DFT results

- Ag5CuSn6 (P-3m1), -1.5% biaxial strain in the (0001) plane, other dimensions held: DFT (LDA) computed E_gap 0.00 eV
- Sr2ZrTiO6 (No. 25): rigid-ion Morse (force field) (remark: doubtful) average volume per atom 13.3 Å³/atom
- CoPt (Pmma): DFT (LDA) N(E) within ~0.2 eV of EF 1.043 states/eV per atom, avg. Fermi velocity vF 3.175 10⁵ m/s, spin polarization P close to the Fermi level -57.45 %, maximum atom-resolved spin moment 1.898 Bohr magnetons; vs measured: CoPt (P4/mmm): ordered moment = 1.7 μB (for Co, on a powder)
- HfZrMo4 (No. 216), at p = 5 GPa: MACE-MPA-0 (machine-learned potential) (remark: without LO-TO splitting) highest optical phonon frequency at Γ 240 1/cm